Simulation summary

* CeIn3 in Pm-3m: revPBE+D3 E_form -0.43 eV per atom; vs experiment: formation enthalpy -47.88 kcal/mol, or -0.5191 eV/atom (AuCu3 type, 298 K, DTA)
* double perovskite cesium sodium iron chloride in Fm-3m: GGA-PBEsol (remark: the highest polar mode's) long-wavelength transverse optical (TO) phonon frequency 242 cm⁻¹
* Na2Ti6O13 (sodium hexatitanate) in C2/m, r2SCAN-optimized structure: an optimally tuned hybrid computed smallest direct band-gap energy Eg,dir 5.12 eV; vs experiment: band gap 3.5 eV (powder)
* portlandite (calcium hydroxide): revTPSS G_iso 19.0 GPa, orientation-averaged Young's modulus 46.8 GPa, isotropic Poisson's ratio 0.231, elastic modulus C11 99.2 GPa, elastic modulus C12 30.8 GPa, elastic modulus C13 5.7 GPa; vs experiment: shear modulus 20.9 GPa (single crystal, Brillouin scattering), Young's modulus 51.4 GPa (single crystal, Brillouin scattering), Poisson's ratio 0.305, C11 99.28 GPa (portlandite), C12 32.1 GPa (single crystal, Brillouin scattering), C13 8.4 GPa (portlandite, single crystal, Brillouin spectroscopy)
* Mg2Si in Fm-3m: r²SCAN static k value 19.3; vs experiment: static permittivity 20
* 2MC-Sb5O7I: r²SCAN+D3 E_form -1.33 eV per atom
* Bi4O3(BO3)2 in P21/c: r²SCAN+D3 (remark: of the electrons alone, at long wavelengths) refractive index n 2.25, n_max − n_min 0.0405
* ammonium chloride phase III: rVV10 mean atomic volume 9.3 Å³ per atom
* brannerite-type MgV2O6 in C2/m: PBE0 (remark: it relaxed far from the starting structure) mean atomic volume 13.2 Å³ per atom; vs experiment: volume 11.28 Å³/atom (diffraction)
* Y2Mo4O15 in P21/c: r²SCAN+D3 (remark: D3 may have made this false) E_form -2.61 eV per atom
* Li2BeF4 (FLiBe) in R-3: r²SCAN0 lattice parameter a 13.175 Å, c 8.801 Å; vs experiment: a = 13.281, c = 8.888 Å (X-ray diffraction)
* ε-iron monosilicide in P213: BLYP mean atomic volume 11.6 Å³ per atom
* chalcopyrite cadmium germanium arsenide, after r2SCAN+rVV10 structural relaxation: evGW0 computed band gap 0.47 eV; vs experiment: band gap 0.57 eV
* GdIr2 in Fd-3m: revPBE lattice parameter a 7.640 Å; vs experiment: a = 7.55 Å (C15 Cu2Mg type)
* delafossite cuprous chromite: HSE (remark: the highest of several in any direction) zone-center LO phonon frequency 777 cm⁻¹
* szomolnokite (FeSO4·H2O): MS2 local spin moment on Fe 3.38 Bohr magnetons